Calculated properties

Task: estimate the PBE0 result for tetragonal strontium nickel molybdate.
Answer: mean atomic volume 12.1 Å3/atom
Measurements on it find a volume of 12.16 Å³/atom (diffraction).

Q: What does G0W0 from r2SCAN (with r2SCAN's spin-orbit coupling added) give for magnesium cadmium titanium oxide (MgCdTi2O6) (R3)?
A: The theoretical Eg^dir (G0W0+SOC) is 5.42 eV and the theoretical difference between the direct and fundamental band gaps (G0W0+SOC) is 0.17 eV.

Task: estimate the hybrid DFT (HSE06) result for praseodymium tungsten oxide (Pr2W2O9) (P2_1/c) (remark: 4f levels left out).
Answer: theoretical Eg 4.82 eV

Task: estimate the DFT (r2SCAN) result for trinickel silicide (I4/mmm).
Answer: density 8.12 g/cc, decomposition energy ΔEd (compound minus competing phases) 47 meV/atom, energy of cohesion 5.05 eV/atom and D(EF) 0.50 per eV per atom
Measurements on Ni3Si (Pm-3m) find a density of 7.87 g/cm³.

Task: estimate the DFT (r2SCAN) result for lithium copper zirconium telluride (LiCuZrTe3) (Pnma).
Answer: density 5.60 g/cc, decomposition energy ΔEd (compound minus competing phases) 41 meV/atom and energy of cohesion 3.82 eV/atom

Q: What does r2SCAN, with a whole hole give for barium bismuth nitride (Ba3BiN) (P6_3/mmc) (element: N, hole: whole)?
A: The energy of the first inflection in the nitrogen K-edge XANES in the full core-hole (FCH) approximation is 396.0 eV, the energy of the first absorption maximum at the nitrogen K edge in the full-core-hole (FCH) approximation is 397.0 eV, the absorption cross-section at the first N K-edge peak with a full core hole is 1.194 Mb and the energy of the strongest N K-edge peak (full core hole) is 400.4 eV.

Q: What does HSEsol give for barium copper selenide (BaCuSe2) (P4/nmm)?
A: The magnetization M is 0.00 μ_B/atom.

Task: estimate the hybrid DFT (HSE06) result for a neutral oxygen monovacancy in K2ZrGe2O7 (C2/c) (under oxygen-rich conditions).
Answer: defect formation enthalpy ΔHf 3.62 eV

Task: estimate the DFT (r2SCAN) result for bismuth osmium oxide (Bi5Os2O12) (C2/m).
Answer: modulus of rigidity 42 GPa and E-modulus 110 GPa

Task: estimate the RPBE result for the (010) surface plane of holmium ruthenium germanide (Ho3Ru2Ge3) (Cmcm).
Answer: RPBE ΔE_ads(*H) -0.45 eV, RPBE ΔE_ads(*N) -0.37 eV and RPBE adsorption energy difference E_ads(H) − E_ads(N) -0.077 eV

Q: What does r2SCAN+rVV10 give for BaGe7P12 (R-3)?
A: The compression modulus is 32 GPa.

Task: estimate the DFT (r2SCAN) result for intermetallic Sc3Cu (Pnma).
Answer: magnetization M 0.00 μ_B/atom

Task: estimate the r2SCAN+rVV10 result for barium gold arsenide (BaAu2As4) (Fddd).
Answer: density 7.91 g/cc, decomposition energy ΔEd (compound minus competing phases) -26 meV/atom and energy of cohesion 3.66 eV/atom

Q: What does DFT (r2SCAN) give for the (100) intermetallic Ru3Ir7 surface (C2/m)?
A: The γ_surf is 3.19 J m⁻².

Q: What does r2SCAN+rVV10 give for the (71-1) surface of HfZr4O (C2/c)?
A: The γ_surf is 2.19 J m⁻².

Q: What does DFT (r2SCAN) give for intermetallic BaFe2Al9 (P6/mmm)?
A: The largest atomic magnetic moment is 1.19 μ_B, the saturation magnetization is 0.00 T, the magnitude of the spin polarization at the Fermi level is 0.00 % and the energetic preference for ferromagnetism over the lowest-lying alternative ordering is -27 meV per magnetic atom.

Task: estimate the the study of a defect (r2SCAN+rVV10, against HSE06's band edges, with one trapped carrier's self-interaction removed) result for Ag on Zn's site in Cd4ZnTe5 (R3m).
Answer: defect formation energy at mid-gap under the most favorable growth conditions -0.05 eV

Task: estimate the DFT (r2SCAN) result for intermetallic NiAl5 (I4/mcm).
Answer: rms group velocity of electrons at the Fermi energy 7.19 10⁵ m/s, ωp (E ∥ a) 3.88 eV, ωp,b 3.88 eV and c-axis plasma frequency 5.47 eV

Q: What does r2SCAN+rVV10 give for barium lanthanum oxide (Ba3LaO4) (C2/m)?
A: The magnetization M is 0.00 μ_B/atom.

Q: What does r2SCAN+rVV10 give for lanthanum tin selenide (La5SnSe4) (I4/m) (element: Sn)?
A: The binding energy of the most easily removed Sn atom is 2.60 eV, the V(pristine) − V(with one vacancy) for the most weakly bound Sn atom is 21.3 Å³ and the ΔM_tot of the cell on removal of one Sn atom is 0.00 μ_B.

Q: What does DFT (PBEsol) give for the (061) surface plane of scandium cobalt germanide (Sc2Co3Ge5) (Cmc2_1) (without spin polarization)?
A: The γ_surf is 1.55 J m⁻².

Task: estimate the DD-r2SCANH with spin-orbit coupling result for orthorhombic CZSiS.
Answer: theoretical Eg 2.86 eV
Measurements on it find a band gap of 2.97 eV (wurtz-stannite, 300 K, indirect).

Task: estimate the DFT (r2SCAN) result for Ga7Ta8ReF48 (P1) (remark: the magnetic order is undecided).
Answer: largest atomic magnetic moment 2.23 μ_B, saturation magnetization 0.04 T and energetic preference for ferromagnetism over the lowest-lying alternative ordering 0.0 meV per magnetic atom

Q: What does DFT (r2SCAN) give for the (111) intermetallic OsIrAl2 surface (Fm-3m)?
A: The E_vac − EF is 4.94 eV.